Simulation summary

Q: What does LDA give for Li<sub>2</sub>PbS<sub>3</sub> (#44)?
A: The volume is 21.7 Å³/atom.

Task: estimate the PBE0 result for zinc-blende CdSe (F-43m).
Answer: volume 28.9 Å³/atom
Measurements on CdSe (P63mc) find a volume of 28.05 Å³/atom (diffraction).

Task: estimate the LC-ωPBE result for ordered Mg<sub>0.2</sub>Hg<sub>0.8</sub>Se<sub>0.2</sub>Te<sub>0.8</sub> (#44) (under 2 GPa).
Answer: volume 30.7 Å³/atom

Task: estimate the HSE06 result for Ba<sub>2</sub>AlTaO<sub>6</sub> (barium aluminum tantalate) (#123).
Answer: volume 12.8 Å³/atom